Calculated properties

Formula  Space group  System  Functional  Remark  Result  lab value
Cd₆CeLi  No. 123  -  r2SCAN  -  Fermi-level DOS projected onto Ce 5d orbitals (per eV per Ce atom) 1.16; Fermi-level DOS projected onto Ce 4f orbitals (per eV per Ce atom) 0.31; Fermi-level DOS projected onto Cd 4d orbitals (per eV per Cd atom) 0.006  -
Mg6CdZnO8  P4/mmm  -  r2SCAN + SOC  -  thermopower of the undoped material at 900 K assuming DOS-proportional scattering -904 μV/K  -
orthorhombic perovskite barium metatitanate  -  interstitial Ba, Δμ at the growth limit of lowest defect ΔHf  r2SCAN with HSE06 band edges  By its imaginary polar vibration the perfect crystal would distort at 0 K, and these numbers are for the undistorted form  formation energy at the VBM for charge state +2 1.98 eV; formation energy at the VBM for charge state +1 5.47 eV  -
GaIn₅Zn  No. 15  -  r2SCAN  -  distance to the convex hull 84 meV/atom  -
AuFrPo  No. 51  -  r2SCAN+rVV10 shifted to the HSE06 gap  -  linear absorption coefficient (direct transitions, 589 nm) 3.9 per μm  -
CuNd₂O₁₄S₂Te₂  No. 2  at 300 kelvin  r2SCAN  -  lattice thermal conductivity along the a axis 3.0 W/m·K; κ_lat (b axis) 2.0 W/m·K; phonon thermal conductivity parallel to c 2.0 W/m·K  -
PPdSr  No. 187  -  r2SCAN  -  daylight transmittance of a 10 nm film 44 %  -
filled skutterudite CeFe₄P₁₂  -  using the r²SCAN-relaxed structure  G0W0 from PBE  -  calculated minimum direct energy gap 0.66 eV  band gap = 0.15 eV (optical spectroscopy)